{"formula": "ordered Ge₀.₂Si₀.₈C", "sg": "P3m1", "xc": "r2SCAN+rVV10+SOC", "theoretical widest gap near the Fermi level [eV]": 1.757, "theoretical gap between filled and empty levels [eV]": 1.757}
{"formula": "LiSbSn₂O₆", "sg": "R3", "case": "In atom occupying a Sn lattice site (site 1 of 2), site fraction 1/6", "xc": "GGA-PBE", "theoretical widest gap near the Fermi level [eV]": 0.278, "theoretical gap between filled and empty levels [eV]": 0.000}
{"formula": "ScInAlN3", "sg": "P3m1", "case": "under -1.5% of biaxial strain in the (0001) plane", "xc": "HSE03", "theoretical widest gap near the Fermi level [eV]": 2.554, "theoretical gap between filled and empty levels [eV]": 2.554}
{"formula": "GeBi₃SbTe₇", "sg": "P3m1", "xc": "HSE06@PBE", "theoretical widest gap near the Fermi level [eV]": 0.588, "theoretical gap between filled and empty levels [eV]": 0.588}
{"formula": "Sn2SeS3", "sg": "R-3m", "case": "Te substituting for S, 1 in 12", "xc": "optB88-vdW", "theoretical widest gap near the Fermi level [eV]": 0.320, "theoretical gap between filled and empty levels [eV]": 0.320}
{"formula": "HfNb17N18", "sg": "Imm2", "xc": "r²SCAN", "theoretical widest gap near the Fermi level [eV]": 0.521, "theoretical gap between filled and empty levels [eV]": 0.000}
{"formula": "Sn₃N₄", "sg": "P31c", "case": "neutral vacant N site (site 4 of 4), 28-atom host supercell", "xc": "HSE", "theoretical widest gap near the Fermi level [eV]": 1.599, "theoretical gap between filled and empty levels [eV]": 0.000, "expt.": "undoped Sn3N4 (Fd-3m): band gap 1.6 eV (powder, soft X-ray absorption and emission spectroscopy)"}
{"formula": "Al₅InN₆", "sg": "P3m1", "xc": "HSE", "theoretical widest gap near the Fermi level [eV]": 2.531, "theoretical gap between filled and empty levels [eV]": 2.531}